Calculated properties

1. MgIr3B4 (space group Cmcm): DFT-r2SCAN formation energy -0.33 eV per atom
2. CaLi$_{2}$S$_{2}$ (space group P-3m1): DFT-HSE06 calculated least direct gap 5.21 eV
3. CaCu5V2O12 (space group C2), neutral O vacancy, O-rich: DFT-r2SCAN formation energy 0.93 eV
4. TlAg$_{2}$Pd$_{24}$Ca$_{5}$ (space group Cmmm): DFT-r2SCAN density 9.93 g/cm³, cohesive energy 3.99 eV/atom, states at Fermi level 0.997 per eV per atom
5. InIr3Te2S3 (space group P212121), (110) surface: r2SCAN+rVV10 surface energy 1.16 J/m²
6. Mg15BeSi16As24P8 (space group P1): r2SCANh calculated band gap 1.96 eV
7. AlMgLuO$_{4}$ (space group Pnma): DFT-HSE06 magnetic moment 0.00 μB per atom
8. SbO$_{5}$N (space group P2$_{1}$/c): rev-vdW-DF2 formation energy -0.77 eV per atom
9. SrBa$_{3}$Li$_{4}$P$_{4}$(10-12) slab (space group P-3m1), slab: large: the study of adsorption in HSE06+D4 (starting from r2SCAN's structures) (remark: on one of two sides that nearly tie) adsorption energy of CO by HSE06+D4 -1.04 eV
10. YPb$_{2}$SbO$_{6}$ (space group R3): DFT-r2SCAN volume 14.6 Å³ per atom; vs experiment: YPb2SbO6 (C2/c): volume = 14.33 Å³/atom (300 K, diffraction)
11. ordered In$_{0.5}$Ga$_{0.5}$As (space group Pmn2$_{1}$): r2SCAN+rVV10 density 5.51 g/cm³, energy above competing phases 31 meV/atom, cohesive energy 3.32 eV/atom
12. Al$_{3}$Be$_{2}$As$_{3}$Te$_{2}$(11-20) slab (space group R3m): DFT-r2SCAN (remark: on (11−20), N next to Al, H to As) energy of NH3's fragments side by side in r2SCAN -0.94 eV, transition-state energy for splitting NH3 in r2SCAN -0.73 eV
13. Nb$_{2}$Sb$_{3}$S$_{4}$ (space group P2$_{1}$/m): r2SCAN+D4 magnetic moment 0.00 μB per atom
14. Al$_{7}$LiO$_{2}$N$_{6}$ (space group Pbam): DFT-HSE06 calculated band gap 5.46 eV
15. RbAuSe (space group Cmcm), (010) surface: r2SCAN+rVV10 surface energy 0.34 J/m²
16. GaCo$_{3}$ (space group P6$_{3}$/mmc): DFT-r2SCAN largest atomic moment 1.77 μB, magnetisation 1.27 T, size of the spin polarisation at Fermi level 73 %